DFT results

Task: estimate the GFN1-xTB (tight binding) result for CuAu-ordered InGaP2 (space group P-4m2) (+0.5% uniaxial strain along [001]).
Answer: E_strained − E_unstrained 0.118 meV/atom and uniaxial stress (tension positive) 0.307 GPa

Q: What does r²SCAN+D3(BJ)-ATM give for ScAg2CsP2O8 (space group P-3m1, no. 164)?
A: The hole effective mass (harmonic mean over directions) is 4.074 m₀.

Q: What does DFT-PBEsol give for BiLuSr2O6 (space group C2/m, no. 12)?
A: The lowest zone-centre optic mode frequency (negative when imaginary) is 63.79 1/cm, the orientationally averaged electronic relative permittivity ε_r,∞ is 4.945 and the directionally averaged long-wavelength refractive index is 2.224.

Task: estimate the DFT (LDA) result for Co4AgNb (space group F-43m, no. 216) (with the lattice vectors of NbAgCu4).
Answer: magnetic moment per atom 0.47 Bohr magnetons per atom

Q: What does DFT-PBEsol give for NiPtCuAl (space group Pmmm)?
A: The θ_D from elastic constants is 408.5 K.

Q: What does DFT-r2SCAN give for Ta2O5 (space group Cmmm, no. 65)?
A: The volume is 13.8 Å3/atom.
Measurements on Ta2O5 (Pmmm) find a volume of 12.73 Å³/atom (diffraction).

Task: estimate the rev-vdW-DF2 result for Ga3Hg3Sb2AsTe3 (space group Cm, no. 8) (remark: doubtful: it includes the strain energy of another functional's geometry).
Answer: formation enthalpy -0.10 eV/atom

Q: What does DFT-HSE06 give for NiPdIrTa (space group I-4m2, no. 119) (remark: without LO-TO splitting)?
A: The maximum zone-center phonon frequency (no LO-TO splitting) is 217 1/cm.

Q: What does r²SCAN+D4 give for AlCsF4 (space group P4/mmm, no. 123)?
A: The low-frequency dielectric constant is 6.3.

Task: estimate the HISS result for fluorite-type PtAl2 (space group Fm-3m).
Answer: volume 17.1 Å3/atom
Experimentally, it has a volume of 17.20 Å³/atom (diffraction).

Q: What does DFT-PBEsol give for SnTi (space group P63/mmc, no. 194)?
A: The formation enthalpy is -0.15 eV/atom.

Task: estimate the DFT-PBEsol result for Sc4PdNi2Cu (space group R-3m).
Answer: lowest zone-centre optic mode frequency (negative when imaginary) 75.36 1/cm